Computed values

formula  symmetry  case  lab value  method  remark  result
monoclinic InBNSb  Cm  -  -  PBE+D3(BJ)  -  volume 18.2 Å³/atom
α-B  R-3m  -2.4% biaxial strain in the (10-10) plane  -  PET-MAD-S 1.6 (machine-learned potential)  -  energy relative to the unstrained cell 13.04 meV/atom; mean in-plane stress, positive in tension -12.53 GPa
tetragonal Cs3RbCl4  P4/mmm  -  -  GGA-PBEsol  -  calculated band gap 4.73 eV
Mg3ZnO4  Pm-3m  +0.5% uniaxial strain along [110]  -  GGA-PBE  -  static permittivity 14.0
SnSSe  -  2D slab, in the PtSSe lattice  -  HSEsol  -  calculated band gap 1.52 eV
NbSeSBr2  -  2D slab  -  GGA-PBE  -  ionization energy 5.20 eV
D023 HfAl3  -  uniaxial strain ε = -1% along [001]  -  PET-OMat-S (machine-learned potential)  -  energy relative to the unstrained cell 0.871 meV/atom; uniaxial stress, positive in tension -1.573 GPa
cubic Ba2NbSnO6  Fm-3m  at a pressure of 6 GPa  -  GGA-PBEsol  -  density of states within about 0.2 eV of the Fermi level 0.778 states/eV per atom
4H-SiC  P63mc  -  SiC (cubic, F-43m): smallest direct gap = 6.0 eV (300 K)  PBEsol+D3(BJ)  -  calculated smallest direct gap 3.457 eV
Mo3Ru6Co  P3m1  -  -  PET-OMat-S (machine-learned potential)  -  energy of formation 0.11 eV/atom
NiCu3  Pmmm  -  -  GGA-PBE  doubtful  density of states within about 0.2 eV of the Fermi level 0.522 states/eV per atom
MoSeTe  P63mc  -0.8% biaxial strain in the (0001) plane  -  LDA  -  volume 21.3 Å³/atom
WTiS2Se2  P3m1  -  -  PET-MAD-S 1.6 (machine-learned potential)  doubtful: it includes the strain energy of another functional's geometry  energy of formation -0.94 eV/atom
Sr2HfZrO6  Pmm2  -  -  GGA-PBEsol  -  mean electron mass 0.58 m_e
monoclinic Hf2VN3  P21/m  ferromagnetic  -  LDA  -  net moment 0.00 μB/atom
cubic Laves phase MgZn2  -  -  -  GGA-PBEsol  doubtful  lowest optical phonon at the zone centre (negative if imaginary) 73.57 cm⁻¹
trigonal HgZn2SeTe2  P3m1  +4.5% equibiaxial strain in (10-10)  -  r²SCAN  -  lowest optical phonon at the zone centre (negative if imaginary) 28.20 cm⁻¹
monoclinic Bi4Se3Te3  Pm  +0.5% equibiaxial strain in (001)  -  GFN1-xTB (tight binding)  -  energy relative to the unstrained cell 0.365 meV/atom; mean in-plane stress, positive in tension 0.436 GPa
orthorhombic LaScO3  Pnma  -2.4% biaxial strain in the (001) plane  -  GGA-PBE  -  longest distance from La to its first shell of neighbours 2.875 Å; strain normal to the (001) plane 1.899 %
trigonal HfSiC2  P3m1  -  -  PW91  -  mean electron mass 0.61 m_e
hexagonal WMoP2Br2  P-6m2  at a pressure of 1 GPa  -  LDA  -  density of states within about 0.2 eV of the Fermi level 0.936 states/eV per atom
monoclinic PdNi3Ge2Si2  Pm  at a pressure of 5 GPa  -  GGA-PBEsol  -  density of states within about 0.2 eV of the Fermi level 0.270 states/eV per atom
Ga3Al2As4Sb  R3m  +0.8% biaxial strain in the (0001) plane  -  LDA  -  volume 23.7 Å³/atom
tetragonal HfSiS  P4/nmm  at a pressure of 6 GPa  HfSiS (PbFCl-type tetragonal, P4/nmm) at ambient pressure: band gap = 0 eV (metallic, no gap)  HSE03  -  calculated band gap 0.00 eV
orthorhombic Zn2SiO4  Pbam  -  Zn2SiO4 (willemite, R-3): band gap = 5.4 eV  GGA-PBEsol  -  calculated band gap 2.30 eV
trigonal HfSnS4  P-3m1  +2.4% equibiaxial strain in (0001)  -  GW (G0W0@PBE)  -  calculated smallest direct gap 2.642 eV
cubic TiO2  Fd-3m  -0.75% equibiaxial strain in (110)  unstrained TiO2 (rutile, P42/mnm): density = 4.25 g/cm³  GGA-PBEsol  -  density 1.835 g/cm³; mean distance to the nearest neighbour 1.803 Å; shortest distance from O to its first shell of neighbours 1.801 Å; longest distance from O to its first shell of neighbours 1.806 Å; strain normal to the (110) plane 1.022 %
cubic MgO  F-43m  in the ZnO lattice  unstrained MgO (Fm-3m): bulk modulus = 164 GPa  WC  -  bulk modulus 132 GPa
tetragonal SnCSi14  P-42m  -  -  GGA-PBEsol  -  elastic constant C44 71.13 GPa; Poisson's ratio (Hill average) 0.253; Vickers hardness (empirical estimate) 8.635 GPa; longitudinal speed of sound in a polycrystal 7.813 km/s; transverse speed of sound in a polycrystal 4.494 km/s; elastic Debye temperature 554.9 K
monoclinic SnGeSi2O8  C2  -  -  SevenNet-l3i5 (machine-learned potential)  -  volume 16.3 Å³/atom
defect chalcopyrite ZnIn2Se4  -  -2% equibiaxial strain in (001)  -  GGA-PBEsol  -  lowest optical phonon at the zone centre (negative if imaginary) 63.59 cm⁻¹
hexagonal InGa3C3  P-6m2  -  -  PET-MAD-S 1.6 (machine-learned potential)  -  energy of formation 0.57 eV/atom